DFT results

According to PET-OMat-S (machine-learned potential), L12 PtNi3 (space group Pm-3m) (-2% biaxial strain in the (110) plane) (remark: without LO-TO splitting) has a highest-frequency Γ mode without LO–TO splitting of 275 cm^-1.
At the SevenNet-l3i5 (machine-learned potential) level, monoclinic Sn5Se7 (space group No. 12) (remark: without LO-TO splitting) shows a highest-frequency Γ mode without LO–TO splitting of 174 cm^-1.
According to MACE-MPA-0 (machine-learned potential), KLiNb2O6 (space group R3m) (remark: without LO-TO splitting) has a highest-frequency Γ mode without LO–TO splitting of 866 cm^-1.
According to GGA-PBEsol, orthorhombic Sr4NiPtCu2P4 (space group No. 44) ((001) plane strained biaxially by +1%) (remark: without LO-TO splitting) has a highest-frequency Γ mode without LO–TO splitting of 332 cm^-1.
At the GGA-PBEsol level, orthorhombic La2AuAg3 (space group No. 25) (1 GPa) (remark: without LO-TO splitting) shows a highest-frequency Γ mode without LO–TO splitting of 166 cm^-1.
At the GGA-PBEsol level, BaPt3Ag2 (space group P6/mmm) (remark: without LO-TO splitting) shows a highest-frequency Γ mode without LO–TO splitting of 214 cm^-1.
At the GGA-PBEsol level, C40 tantalum disilicide (space group No. 181) (remark: without LO-TO splitting) shows a highest-frequency Γ mode without LO–TO splitting of 410 cm^-1.
According to GGA-PBEsol, tetragonal CsMgTlF4 (space group No. 107) (remark: without LO-TO splitting) has a highest-frequency Γ mode without LO–TO splitting of 455 cm^-1.
At the GGA-PBEsol level, Mg3Pb4S7 (space group R-3m) (+0.75% uniaxial strain along [0001]) (remark: without LO-TO splitting) shows a highest-frequency Γ mode without LO–TO splitting of 324 cm^-1.
At the PET-MAD-S 1.6 (machine-learned potential) level, rock-salt cadmium selenide ((110) plane strained biaxially by -1.2%) (remark: without LO-TO splitting) shows a highest-frequency Γ mode without LO–TO splitting of 116 cm^-1. Experimentally, unstrained CdSe (wurtzite, P63mc) has a zone-centre TO phonon of 169.1 cm⁻¹ (A1, Raman).
At the r2SCAN+D3(BJ) level, triclinic C2BrNO (space group No. 2) (remark: without LO-TO splitting) shows a highest-frequency Γ mode without LO–TO splitting of 2292 cm^-1.
According to LDA+SOC, beta-Sn (space group I41/amd) (-1% uniaxial strain along [001]) (remark: without LO-TO splitting) has a highest-frequency Γ mode without LO–TO splitting of 134 cm^-1. Measurements on unstrained Sn (beta-Sn, body-centred tetragonal, I41/amd) find a highest zone-centre phonon of 125.1 cm⁻¹ (300 K, Raman scattering).
According to r2SCAN meta-GGA, In2SnS (space group I-42d) (remark: without LO-TO splitting) has a highest-frequency Γ mode without LO–TO splitting of 224 cm^-1.
At the GGA-PBEsol level, NaAgIn2S4 (space group I-4) (on the lattice of NaAgGa2S4) (remark: without LO-TO splitting) shows a highest-frequency Γ mode without LO–TO splitting of 378 cm^-1.
At the r2SCAN meta-GGA level, tetragonal AgCuHgSnS4 (space group No. 82) ((100) plane strained biaxially by +0.5%) (remark: without LO-TO splitting) shows a highest-frequency Γ mode without LO–TO splitting of 333 cm^-1.
At the r2SCAN meta-GGA level, rock-salt barium monoxide (space group No. 225) (2 GPa) (remark: without LO-TO splitting) shows a highest-frequency Γ mode without LO–TO splitting of 118 cm^-1. In the lab, BaO (Fm-3m) at ambient pressure shows a highest zone-centre phonon of 146 cm⁻¹ (infrared TO mode).